Computed values

1. Pb4 S5 Sb2 Te2 (space group R-3m): SCAN calculated E_g^dir 0.379 eV
2. ordered GaAs₀.₂₅Sb₀.₇₅ (space group Amm2): PET-OMAD-S (machine-learned potential) cell volume per atom 27.0 Å³/atom
3. 2H-SiC (space group P63mc), +2% biaxial strain in the (0001) plane: GGA-PBE min. optical phonon freq. at Γ (imag. as negative) 257.4 cm-1, mean clamped-ion dielectric constant 7.149 [measured: unstrained SiC (P63mc): electronic permittivity = 6.51 (in the basal plane, long-wavelength limit of Cauchy fit to measured indices)]
4. beta-Zn₂V₂O₇ (space group C2/m), -1.2% uniaxial deformation along [100]: rSCAN m_e* 1.45 m₀